DFT results

WC run on natroxalate (NaCO2), uniaxial strain ε = -1% along [010] finished: volume per atom = 11.9 Å³ per atom; vs lab value: unstrained NaCO2 (P21/c): volume 11.71 Å³/atom (140 K, diffraction)
PBEsol run on Au-Cu compound Au2Cu (P63/mmc, #194) finished: volume per atom = 15.3 Å³ per atom
SevenNet-0 (machine-learned potential) run on NaCl-type indium monotelluride, under 1 GPa finished: volume per atom = 30.5 Å³ per atom; vs lab value: InTe (Fm-3m) at ambient pressure: volume 29.22 Å³/atom (diffraction)
LDA run on LuGe2TaO6 (Fm-3m, #225) finished: volume per atom = 13.2 Å³ per atom
r²SCAN run on Mn2PtNi5 (P4/mmm) finished: volume per atom = 11.9 Å³ per atom
PBE run on ordered SnTe0.75Se0.25 (R3m, #160) finished: volume per atom = 33.0 Å³ per atom
PET-OMat-S (machine-learned potential) run on ZnGe4S5 (I4/mmm) finished: volume per atom = 20.0 Å³ per atom
rev-vdW-DF2 run on tetragonal perovskite PTO finished: volume per atom = 12.8 Å³ per atom; vs lab value: volume 12.66 Å³/atom (90 K, diffraction)
EAM (force field) run on Co5Ag6Au (P3m1) finished: volume per atom = 14.7 Å³ per atom
PW91 run on wurtzite SiGe (P63mc) finished: volume per atom = 22.1 Å³ per atom
PBE run on Tb-Co-Pb compound TbCoPb (Pmc21, #26) finished: volume per atom = 21.6 Å³ per atom
LDA run on titanium molybdenum nitride (TiMo3N2) (Imm2, #44), +1% (001) biaxial strain finished: volume per atom = 11.7 Å³ per atom